DFT results

With r2SCAN+rVV10, we obtain for triclinic LaPtPO in P-1 a formation energy of -2.19 eV atom⁻¹.

Calculations on CrVO4-type FeVO4 with r2SCAN+U yield a maximum atomic magnetic moment μ_max of 3.99 μ_B, a magnetization of 0.00 T and an energy of the lowest non-ferromagnetic order relative to the ferromagnetic state of -23 meV per magnetic atom. In the lab, FeVO4 (P-1) shows an ordered moment of 4.51 μB (for Fe, the largest of three sites, along the ellipse's major axis, at 2 K, by neutron diffraction).

Calculations on Co5Cu3Be6 in P4/mmm with r²SCAN yield an average volume per atom of 9.2 Å3/atom.

With HSE06, we obtain for tetragonal Pr8Ru4O19 in P-4 (remark: 4f levels left out) a calculated lowest direct bandgap of 1.62 eV.

Calculations on orthorhombic FeAl2Ge in Cmc2_1 with r²SCAN yield a total magnetic moment per atom of 0.00 μ_B/atom.

Calculations on trigonal BaFe8In4V2O24 in P-3m1 with r2SCAN+U yield a density of 5.22 g/cm^3 and a signed distance to the hull of all other phases (positive above) of 48 meV atom⁻¹.

Calculations on rhombohedral Y2CoSnO6 in R-3m with r2SCAN+U+rVV10 yield a total magnetic moment per atom of 0.00 μ_B/atom.

Calculations on orthorhombic NbVS4 in Pmma with r2SCAN+rVV10 yield a shear modulus of elasticity of 26 GPa and a modulus of elasticity in tension of 68 GPa.

Calculations on Na3AcBi2Se4S2 in C2/m with r²SCAN yield an average volume per atom of 27.1 Å3/atom.

Calculations on orthorhombic V3BO in Cmcm with r²SCAN yield a K0 of 213 GPa.

Calculations on ZnRh2SiS6 in P21 with r2SCAN+rVV10 yield an average volume per atom of 18.1 Å3/atom.

With HSE06, we obtain for tetragonal KBe4P3 in P4/mmm a calculated lowest direct bandgap of 1.65 eV.

Calculations on tetragonal zircon BiVO4 in I41/amd with r²SCAN yield a K0 of 125 GPa. Experiment gives BiVO4 (C2/c) a bulk modulus of 150 GPa.

With r2SCAN+U, we obtain for tetragonal spinel Cu2GeO4 a density of 6.10 g/cm^3 and a signed distance to the hull of all other phases (positive above) of 56 meV atom⁻¹.

Calculations on MnHf2S4 in Fd-3m with r²SCAN yield a total magnetic moment per atom of 0.61 μ_B/atom.

With r2SCAN+rVV10, we obtain for trigonal Bi2IrSe5 in P-3m1 a total magnetic moment per atom of 0.00 μ_B/atom.